1. Pb2GeSe4 (P21/m): TASK theoretical smallest valence-to-conduction band gap at the same k-point 1.592 eV [expt.: Pb2GeSe4 (I-43d): band gap 1.42 eV (optical)]
2. Sc3Fe2Ru6Ni (R-3m, no. 166): EV93 density of states within about 0.4 eV of the Fermi energy 1.087 states/eV per atom, spin polarisation of the electronic states near the Fermi level -21.83 %, maximum local spin moment 2.264 μB